DFT results

crystal & symmetry & case & functional & result & experiment \\
\hline
La12Co6In intermetallic & Im-3, No. 204 & - & r²SCAN & La 5d contribution to N(E_F) in states per eV per La atom 0.63; La 4f contribution to N(E_F) in states per eV per La atom 0.071; Co 3d contribution to N(E_F) in states per eV per Co atom 0.71; In 5s contribution to N(E_F) in states per eV per In atom 0.015; In 5p contribution to N(E_F) in states per eV per In atom 0.90 & - \\
BiCrAsO6 & C2 & - & r2SCAN+U & m_e* 5.90 m0 & - \\
AlSr2SbS5 & Cmc21, No. 36 & - & r²SCAN & m_e* 0.68 m0 & - \\
CsTiPS5 & P-1 & - & HSE & calculated E_g 2.1 eV & - \\
Sc5Co5Ga intermetallic & Cmcm, No. 63 & - & r²SCAN & average volume per atom 16 A^3/atom & - \\
TcRu3 intermetallic & P63/mmc, No. 194 & - & r²SCAN & average volume per atom 14 A^3/atom & - \\
strontium bismuth iridium oxide (SrBi2IrO6) & P21/c, No. 14 & Ir-193 Moessbauer spectrometry & r²SCAN & Ir Mössbauer shift δ (w.r.t. Ir metal) -0.97 mm/s & - \\
C20H17NO2 & P1, No. 1 & - & r2SCAN+rVV10 & ⟨V_Bader⟩(C) 9.7 Å³; ⟨V_Bader⟩(H) 6.6 Å³; ⟨V_Bader⟩(O) 14.6 Å³; ⟨V_Bader⟩(N) 14.6 Å³ & - \\
Ce2Ir2Pb intermetallic & P4/mbm, No. 127 & - & r²SCAN & Im ε_inter at ħω = 3 eV 19; Im ε_inter at ħω = 5 eV 9.4 & - \\
CrAl7 intermetallic & Fm-3m, No. 225 & - & r²SCAN & real part of the relative permittivity at 633 nm -24; Im(ε) at 633 nm 44 & - \\
LaI2F & P63/mmc, No. 194 & - & r2SCAN with spin–orbit coupling & spin-orbit-induced spin splitting in the valence band 0.00 meV; spin-splitting coefficient α_VB 0.00 eV Å; conduction-band spin splitting Δ_c 0.00 meV; conduction-band spin-splitting coefficient α 0.00 eV Å & - \\
TlYGeBr6 & P312 & - & r2SCAN+rVV10 & in-plane (ab) electron effective mass 1.5 m0; electron effective mass along [001] 0.95 m0 & - \\
Magnéli phase Ti9O17 & - & - & r2SCAN+U & m_e* 2.90 m0 & - \\
Sc4RhPd3 & P4/mmm & - & r²SCAN & distance between the nearest scandium and rhodium atoms 2.80 angstrom; distance between the nearest scandium and palladium atoms 2.84 angstrom & - \\
Cs2PbNpS4 & P2/m & - & r2SCAN+rVV10 & distance between the nearest neptunium and sulfur atoms 2.67 angstrom; distance between the nearest lead and sulfur atoms 2.96 angstrom; distance between the nearest cesium and sulfur atoms 3.39 angstrom & - \\
PtY6As2S3 & C2/m, No. 12 & - & r²SCAN & Im ε_inter at ħω = 3 eV 5.7; Im ε_inter at ħω = 5 eV 7.6 & - \\
AgAlSe2O8 & P-3, No. 147 & - & r²SCAN & single-crystal elastic constant C11 108 GPa; single-crystal elastic constant C12 20.3 GPa; single-crystal elastic constant C13 29.7 GPa; single-crystal elastic constant C33 37.5 GPa; single-crystal elastic constant C44 26.4 GPa; single-crystal elastic constant C14 7.3 GPa & - \\
La2NiMnO6 & P21/c & - & r2SCAN+U & magnetic moment per atom 0.5 μB/atom & saturation moment per atom = 0.425 μB (B-site ordered monoclinic double perovskite, ceramic, 10 K, SQUID-VSM magnetometry) \\
magnesium zirconium chloride (MgZrCl6) & P-31c, No. 163 & - & r2SCAN+rVV10 & valence-band separation E_v1 − E_v2 0.04 eV & - \\
ZrNb2Sn intermetallic & Cmcm, No. 63 & - & r²SCAN & reflectance (λ = 450 nm) 51 %; reflectance (λ = 550 nm) 53 %; reflectance (λ = 633 nm) 56 %; reflectance (λ = 650 nm) 56 % & - \\
manganese niobium telluride (MnNb4Te8) & P63/mmc, No. 194 & - & r2SCAN+rVV10 & highest spin moment in any atom-centred sphere 4.15 μB; avg. spin splitting (VBM − 1 eV to VBM) 0.014 eV; average spin splitting in the lowest 1 eV of unoccupied states 0.018 eV; maximum current spin polarization 0.0 %; total energy of the lowest non-AM ordering minus that of the lowest AM ordering 1.8 meV per magnetic atom & - \\
Y2Ag2Sn & P4/mbm & - & r²SCAN & unscreened free-carrier plasma energy ħω_p 3.89 eV; smallest eigenvalue of the unscreened plasma frequency tensor 2.66 eV; lowest bulk plasmon energy 11.84 eV; absorptance averaged over the solar spectrum in the opaque limit 40 %; visible light transmission (VLT) through a 10 nm film 24 %; bandwidth of hyperbolic dispersion 0.00 eV & - \\
Mg3Ru2Ga3 intermetallic & P-62m, No. 189 & - & r²SCAN & Im ε_inter at ħω = 0.5 eV 60; Im ε_inter at ħω = 0.75 eV 44; Im ε_inter at ħω = 1 eV 40; Im ε_inter at ħω = 1.25 eV 25; Im ε_inter at ħω = 1.5 eV 22; Im ε_inter at ħω = 2 eV 16 & - \\
Sc2AgAl3 & Fmmm & - & r²SCAN & ⟨V_Bader⟩(Sc) 12.2 Å³; ⟨V_Bader⟩(Ag) 27.6 Å³; ⟨V_Bader⟩(Al) 19.8 Å³ & - \\